Crystal; Symmetry; Method; Result; experiment
Ra2LaPaO6; P21/c; HSE06; theoretical direct band gap 5.32 eV; -
vacancy-ordered double perovskite Rb2SnCl6; Fm-3m; HSEsol; "theoretical direct band gap 3.97 eV; theoretical band gap with SOC 3.95 eV; ρ 3.23 g cm⁻³; E_hull (compound itself excluded from the hull) -132 meV/atom"; optical gap = 4.42 eV (powder, diffuse reflectance)
Ag2PdBr2Cl4; Pnnm; HSE06; theoretical direct band gap 0.64 eV; -
ordered Ba₀.₇₅Sr₀.₂₅F₂; I4/mmm, #139; PBE0; "theoretical direct band gap 9.58 eV; ρ 4.75 g cm⁻³; E_hull (compound itself excluded from the hull) 10 meV/atom"; -
tetragonal zirconia; -; HSE06; theoretical direct band gap 5.80 eV; ZrO2 (tetragonal, P42/nmc): smallest direct gap = 5.87 eV (film, nanostructure, 5 nm layers in Al2O3 nanolaminate, Al2O3 absorption subtracted, optical transmission and reflection)
calcium zinc oxysulfide; P6₃mc, #186; PBE; theoretical direct band gap 2.69 eV; band gap = 3.7 eV (experimental value quoted from Sambrook et al. 2007)
BOF; Cmc21; HSE06; theoretical direct band gap 9.05 eV; -
lead bismuth sulfide (PbBi₂S₄); C2/m, #12; HSE06; theoretical direct band gap 1.80 eV; -
sodium iron fluoride (NaFe₂F₆); P2, #3; r2SCAN+U; theoretical direct band gap 0.76 eV; -
vanadium monosulfide; Cmcm, #63; r2SCAN+rVV10; theoretical direct band gap 1.27 eV; -
magnesium zinc beryllium nitride (Mg₃Zn₂BeN₄); I2₁2₁2₁, #24; HSE06; "theoretical direct band gap 2.30 eV; ρ 4.07 g cm⁻³"; -
Al2CO; Pna21; r²SCAN; theoretical direct band gap 3.80 eV; -